ZnCu2SiS2Se2 (Fmm2), -1% biaxial strain in the (001) plane
functional: DD-r2SCANH
computed min. direct gap: 2.195 eV

SnZnSc2O6 (R3), +2% uniaxial strain along [0001], other dimensions held
functional: GW (G0W0 from r2SCAN)
computed min. direct gap: 5.003 eV

Pb5S2Se2Te (R3m), +1% uniaxial strain along [0001]
functional: DFT (LDA)
computed min. direct gap: 0.459 eV

AlGaZnS2O2 (C2)
functional: DFT (r2SCAN)
computed min. direct gap: 2.179 eV

ordered Ge0.25Si0.75 (P-6m2), -1% biaxial strain in the (0001) plane
functional: SCAN
computed min. direct gap: 1.247 eV

CdSnO3 (cadmium metastannate) (Cmcm), on the lattice of SrSnO3
functional: hybrid DFT (HSE06)
computed min. direct gap: 1.839 eV
lab value: unstrained CdSnO3 (Pnma): optical gap 3.0 eV (at an unstated temperature)

BiRb2SbO4 (C2), +1.5% uniaxial strain along [100]
functional: DFT (PBEsol)
computed min. direct gap: 1.956 eV

RbBrF (I4/mmm)
functional: MS-PBEl
computed min. direct gap: 2.955 eV

CSe (Pnma), at 0.5 GPa
functional: HSE06+D3
computed min. direct gap: 3.876 eV

OsNbLiSi (F-43m)
functional: DFT (LDA)
remark: doubtful: the gap is so narrow that the bands may be crossed or inverted
computed min. direct gap: 1.319 eV

Al4GaInP2As4 (Cm)
functional: mTASK
computed min. direct gap: 3.098 eV

ScAl3N4 (Amm2), +1% biaxial strain in the (010) plane
functional: TASK
computed min. direct gap: 4.398 eV